DFT results

As measured, unstrained PbS (Fm-3m) has a volume of 25.91 Å³/atom (150 K, diffraction). According to PET-OMAD-S (machine-learned potential), galena (PbS) (Fm-3m) (-2% biaxial strain in the (111) plane) has an atomic volume of 25 Å³/atom.
According to DFT (r2SCAN), CsZnBiF₆ (P312, No. 149) (under biaxial strain of -1.5% in the (101̄0) plane) has an atomic volume of 21 Å³/atom.
At the DFT (r2SCAN) level, Rb2Sb2STe2Se (P1) (remark: doubtful) shows a hole eff. mass (directional harmonic avg.) of 1.322 m_0.
At the WC level, Ag₂HgSiS₄ (I4̄2m, No. 121) shows an E_form of -0.3 eV/atom.
At the DFT (r2SCAN) level, In₄Co₄BiSb₃ (P4̄3m, No. 215) (+2% uniaxial deformation along [110], cell otherwise fixed) (remark: without LO-TO splitting) shows an ω_max(Γ) of 188 cm⁻¹.
At the r²SCAN+rVV10 level, Heusler TiNi₂In shows an electronic density of states near the Fermi level (within about 0.2 eV) of 0.820 states/eV per atom and an average v_F of 3.125 10⁵ m/s.
At the DFT-PBEsol level, LaMg₆Al₂ (P4/mmm, No. 123) (remark: doubtful) shows an electronic density of states near the Fermi level (within about 0.2 eV) of 0.397 states/eV per atom.
According to SevenNet-0+D3(BJ) (machine-learned potential), NaGaGe (P63/mmc) (remark: doubtful: it relaxed to a cell whose proportions differ from the given one's by over 8%; without LO-TO splitting) has an ω_max(Γ) of 203 cm⁻¹.
According to hybrid DFT (HSE06), RuSi₂ (I4/mcm, No. 140) has an atomic volume of 14 Å³/atom.
According to DFT-PBEsol, TaTi₂CN₂ (Cm, No. 8) (remark: without LO-TO splitting) has an ω_max(Γ) of 638 cm⁻¹.
According to rVV10, Sn3S2Se4 (P3m1) (remark: without LO-TO splitting) has an ω_max(Γ) of 290 cm⁻¹.
According to DFT (r2SCAN), Ta₃Nb₃Ir₂ (Pmm2, No. 25) has an atomic volume of 17 Å³/atom.